Crystal; Symmetry; System; measured; Functional; Average volume per atom [A^3/atom]
germanium disulfide; Pnnm, No. 58; -; GeS2 (I-42d): volume 22.88 Å³/atom (diffraction); MS1; 23
TaB; Cmcm; +0.75% uniaxial strain along [001]; unstrained TaB (Cmcm): volume 11.21 Å³/atom (diffraction); DFT-PBEsol; 11
Ga2InAuLa; Imm2, No. 44; -; -; r²SCAN+SOC; 22
Sc6Si2Te3Se; C2; -; -; DFT-r2SCAN; 23
CsNbI6; R-3m; -; -; SCAN+rVV10; 48
In2AlP2Bi; P-3m1, No. 164; -; -; PET-MAD-S 1.6 (machine-learned potential); 22
PtSr2H4; I4/mmm, No. 139; biaxially strained by +1% in the (001) plane; -; DFT-r2SCAN; 15
Rb2CdZnP2; P-6m2; -; -; BEEF-vdW; 30